Simulation summary

## silver(I) chloride (space group P6₃mc)
LDA results
V/N: 24.0 Å³/atom
experimental value: AgCl (Fm-3m): volume = 21.33 Å³/atom (diffraction)